GFN1-xTB (tight binding) predicts that h-BN in P63/mmc (+2% uniaxial strain along [11-20]) (remark: without LO-TO splitting) has an ω_max(Γ) of 1230 cm-1. Measurements on unstrained BN (hexagonal, P63/mmc) find a highest zone-centre phonon of 1370 cm⁻¹ (Lorentz oscillator parameters from literature infrared data). PET-OMAD-S (machine-learned potential) predicts that B1 Ga1 N2 in P3m1, #156 (remark: without LO-TO splitting) has an ω_max(Γ) of 1028 cm-1. MACE-MPA-0+D3(BJ) (machine-learned potential) gives In6P3As2Sb in P3m1 (remark: without LO-TO splitting) an ω_max(Γ) of 320 cm-1. PET-MAD-S 1.6 (machine-learned potential) gives As1 P1 Pd2 Sr1 in I4mm, #107 (remark: without LO-TO splitting) an ω_max(Γ) of 269 cm-1. r²SCAN predicts that ordered Si0.5Ge0.5 in Ama2, #40 (remark: without LO-TO splitting) has an ω_max(Γ) of 477 cm-1. When Si0.5Ge0.5 (diamond-type random alloy, Fd-3m) is measured, the highest zone-centre phonon is 490 cm⁻¹ (film, 300 K, Raman scattering). PET-MAD-S 1.6 (machine-learned potential) gives KAgF2 in P-3m1 (remark: without LO-TO splitting) an ω_max(Γ) of 306 cm-1. MACE-MPA-0 (machine-learned potential) gives titanium nitride (TiN) in Fm-3m, #225 (on the lattice of TiC) (remark: without LO-TO splitting) an ω_max(Γ) of 385 cm-1. r²SCAN gives TiFe in Pm-3m (remark: without LO-TO splitting) an ω_max(Γ) of 260 cm-1.